Calculated properties

monoclinic Co$_4$NiSi$_{10}$ (C2/m) was studied in RPBE, where its density of states within about 0.4 eV of the Fermi energy equals 0.287 states/eV per atom.

orthorhombic SnGe$_2$Se$_3$ (Immm) was studied in WC, where its atomic volume equals 24 Å³/atom.

trigonal GaAl$_2$N$_3$ (P-3m1) (ε$_{biax}$ = +3.6% in the (10-10) plane) was studied in DFT (PBEsol), where its lowest Γ-point phonon frequency excluding acoustic modes (imaginary reported as negative) equals 102.4 cm-1, its mean electronic dielectric constant ε$_∞$ equals 6.261 and its directionally averaged long-wavelength refractive index equals 2.502. When GaAl2N3 (alloy, P63mc) is measured, the refractive index is 2.211 (film, along c, prism coupling at 632.8 nm).

Within PET-MAD-S 1.6 (machine-learned potential), orthorhombic CuGaSe$_2$ (Pmn2$_1$) (ε$_{biax}$ = -1% in the (100) plane) is found to have an atomic volume of 22 Å³/atom. As measured, unstrained CuGaSe2 (I-42d) has a volume of 21.76 Å³/atom (293 K, diffraction).

Within PBE+D3(BJ), orthorhombic Ta$_2$WReS$_8$ (Pmm2) (ε$_{biax}$ = +1% in the (010) plane) is found to have an a of 3.238 angstrom, a unit-cell parameter b of 11.98 angstrom, a c of 5.616 angstrom, a crystal density of 7.533 g/cm³, an average distance from each atom to its closest neighbor of 2.418 angstrom and a shortest Ta–neighbor distance in the first coordination shell of 2.444 angstrom.

rhombohedral In$_6$AlP$_5$As$_2$ (R3m) (ε$_{biax}$ = +3% in the (0001) plane) was studied in LAK, where its m$_e$* equals 0.10 m_e.

trigonal SnSiC$_2$ (P3m1) was studied in DFT (PBEsol), where its m$_e$* equals 0.38 m_e.

orthorhombic B$_3$P$_2$As (Imm2) was studied in WC, where its calculated direct band gap equals 1.739 eV.